Computed values

DFT-PBEsol gives the (001) facet of B1 calcium monotelluride (12.6 Å film) a surface energy γ of 0.35 J m-2. DFT (LDA) predicts that zinc-blende gallium(III) antimonide has a formation energy of -0.12 eV per atom. Experiment gives GaSb (F-43m) a formation enthalpy of -41.84 kJ/mol (298 K). DFT-PBE gives neutral antisite tellurium on the selenium sublattice (Te_Se) in a sheet of Zr2S2SeTe (36-atom cell, from the pure elements) a defect formation energy of 0.70 eV. PBE+D3(BJ) predicts that a sheet of BiSb3Te6 in Cm (2 layers) has an ionization potential (IP) of 4.36 eV. DFT-PBE predicts that the (110) facet of AgSn2 in I4/mmm, #139 (6.8 Å film) has an electron work function of 4.24 eV. DFT-PBE predicts that a neutral yttrium vacancy (V_Y) (site 1 of 2) in Y2TaNbO8 in C2, #5 (24-atom cell, from the pure elements) (remark: doubtful: the cell isn't fully relaxed) has a defect formation energy of 14.31 eV. PET-OMat-S (machine-learned potential) gives CuZnS2 in P3m1, #156 a bulk modulus B0 of 74 GPa. DFT (LDA) predicts that a sheet of CrTaTe4 in Pmn21 (1 layer) has an electron work function of 4.96 eV. PET-OMat-S (machine-learned potential) gives an aluminum-on-germanium substitution (Al_Ge) in GeCS4 in I-4, #82 (1 in 5) a substitution energy E_sub of -1.20 eV. PBE+D3(BJ) gives the (11-20) surface of GaN in R-3m (9.4 Å film) (remark: doubtful: it includes the strain energy of another functional's geometry) a surface energy γ of 1.95 J m-2. Stillinger-Weber (force field) predicts that Zn5S4Te in I-4m2, #119 has a G_Hill of 26.65 GPa, an aggregate Young's modulus Y (VRH) of 72.64 GPa, an elastic constant C11 of 159.6 GPa, an elastic constant C12 of 62.05 GPa, an elastic constant C13 of 67.66 GPa and an elastic constant C33 of 99.40 GPa. DFT-PBE gives the (11-20) facet of CdZnSSe in P3m1, #156 (6.2 Å film) a mean NN distance of 2.392 Å, a slab thickness between the outermost nuclei of 4.416 Å and a shortest interatomic contact of 2.268 Å. AM05 gives the (010) facet of HfTiGe2 in Amm2, #38 (7.6 Å film) (remark: doubtful: it includes the strain energy of another functional's geometry) a surface energy γ of 1.82 J m-2. PBE+D3 predicts that the (11-20) surface of In2PSb in R3m (8.8 Å film) has an electron affinity of 3.89 eV. revPBE+D3(BJ) gives a neutral interstitial oxygen atom (O_i) in LiBC (lithium borocarbide) in P6_3/mmc, #194 (54-atom cell) a calculated largest spacing between adjacent energy levels near the Fermi level of 0.888 eV and a calculated occupied-unoccupied gap of 0.888 eV. DFT-PBE predicts that the (11-20) surface of MgCd2Te3 in P3m1 (9.3 Å film) has an electron affinity of 3.81 eV. DFT-PBEsol gives neutral interstitial lead (Pb_i) in Pb2SnSe3 in P-3m1, #164 (24-atom cell) a calculated occupied-unoccupied gap of 0.000 eV. mBJ predicts that Mg3ZnGe2O8 in P-3m1, #164 has a calculated band gap of 4.86 eV. revPBE gives R-Nb2O5 in C2/m a formation energy of -2.57 eV per atom. In the lab, Nb2O5 (phase not stated) shows a formation enthalpy of -1903.3 kJ/mol. SCAN predicts that a neutral osmium vacancy (V_Os) in TiOsP in P31m, #157 (27-atom cell) has a D(E) averaged from about 0.4 eV below to about 0.4 eV above EF of 0.537 states/eV per atom. DFT-PBEsol gives Y3ErNi4Sb4 in P-43m, #215 a magnetic moment per atom of 0.23 μB/atom. PBE0@PBE predicts that CdI2-type anhydrous magnesium chloride has a calculated minimum direct energy gap of 7.684 eV. In experiments on MgCl2 (R-3m), the band gap is 9.2 eV. DFT (LDA) predicts that WZ indium monoarsenide has a calculated band gap of 0.00 eV. As measured, InAs (wurtzite, P63mc) has a band gap of 0.44 eV (nanostructure, 300 K, polarized photocurrent spectroscopy). DFT-PBEsol gives the (11-20) facet of Na2HCl in R-3m, #166 (7.4 Å film) an ionization potential (IP) of 4.78 eV. PET-OMAD-S (machine-learned potential) gives Li2SnN2 in P-3m1 a volume of 10.0 Å³/atom. DFT-r2SCAN predicts that the (100) surface of LaAuAl3 in I4mm (8.8 Å film) has a D(E) averaged from about 0.2 eV below to about 0.2 eV above EF of 0.576 states/eV per atom. DFT-r2SCAN predicts that a gold-on-copper substitution (Au_Cu) in Ag2CuSn in Pmm2, #25 (25% Au) has a D(E) averaged from about 0.4 eV below to about 0.4 eV above EF of 0.250 states/eV per atom. PBE+rVV10L predicts that the (0001) facet of dhcp metallic silver (11.8 Å film) has a D(E) averaged from about 0.2 eV below to about 0.2 eV above EF of 0.287 states/eV per atom. DFT-PBE predicts that the (100) facet of LaCu2Ge2 in I4/mmm, #139 (4.2 Å film) (remark: doubtful) has a D(E) averaged from about 0.2 eV below to about 0.2 eV above EF of 0.339 states/eV per atom. PBEsol+D3 gives Janus SnSSe a volume of 23.2 Å³/atom. DFT-PBE gives K3LiGe4 in Pnma, #62 (remark: doubtful: it includes the strain energy of another functional's geometry) a formation energy of -0.30 eV per atom. MS2 gives SnGeSi2O8 in Pmmm, #47 a calculated band gap of 2.54 eV.